Within HSE06, Al4S2SeTe (P3m1, trigonal) is found to have a theoretical band gap of 1.01 eV. Within LDA (VWN), Sc5Al3N8 (Pm) is found to have a theoretical band gap of 0.36 eV. Within GW (G0W0@PBEsol), SnGeSe2 (Pmc21) (-4.5% uniaxial strain along [100]) is found to have a theoretical band gap of 0.73 eV. Within HSE06@PBE, OSn (Pmn21, orthorhombic) (strained +0.75% in shear between [001] and [100]) is found to have a theoretical band gap of 2.00 eV. Experiment gives unstrained OSn (P4/nmm) a band gap of 0.7 eV. Ba2BiS6Sb (C2/m, monoclinic) was studied in WC, where its theoretical band gap equals 0.00 eV. Ca3GeO (Imma, orthorhombic) was studied in PBEsol (remark: doubtful: the gap is so narrow that the bands may be crossed or inverted), where its theoretical band gap equals 0.05 eV. Experimentally, Ca3GeO (Imma) has a band gap of 0.8 eV (powder, diffuse reflectance). InGaTe2 (I222) was studied in HSE06 (remark: doubtful: the step to a band edge, which was taken from another method's bands, may not hold here), where its theoretical band gap equals 0.51 eV. Co3Ge2SiTi3 (P-6, hexagonal) ((10-10) in-plane biaxial strain of -0.75%) was studied in PBEsol, where its theoretical band gap equals 0.00 eV. Within LAK, Co8Nb2TaW (R3m, rhombohedral) (NSP calculation) is found to have a theoretical band gap of 0.00 eV. AsP (R3m, rhombohedral) was studied in PBEsol (remark: doubtful: it relaxed to a cell whose proportions differ from the given one's by over 8%), where its theoretical band gap equals 0.00 eV. When AsP (alloy, Cmce) is measured, the band gap is 0.23 eV (FTIR absorption). Within revTPSS, CuMnSb (I-4m2, tetragonal) (under uniaxial strain of -4.5% in the [100] direction) is found to have a theoretical band gap of 0.00 eV. Measurements on unstrained CuMnSb (F-43m) find a band gap of 0 eV (a metal, no gap). Within HSE06@PBE, Hf2S3Se (P3m1, trigonal) is found to have a theoretical band gap of 1.27 eV. Within PBE, S3W (P4/nmm, tetragonal) (at p = 0.5 GPa) is found to have a theoretical band gap of 0.00 eV. chalcopyrite CuInSe2 (I-42d, tetragonal) (under uniaxial strain of -1% in the [001] direction) was studied in PBE+D3(BJ), where its theoretical band gap equals 0.00 eV. Measurements on unstrained CuInSe2 (chalcopyrite, I-42d) find a band gap of 1.02 eV (approximate). Within PBE+D3(BJ), MoS8Ti3 (P-6m2, hexagonal) is found to have a theoretical band gap of 0.00 eV. PtSeTe (P3m1) (at 2 GPa) was studied in r2SCAN+rVV10, where its theoretical band gap equals 0.00 eV.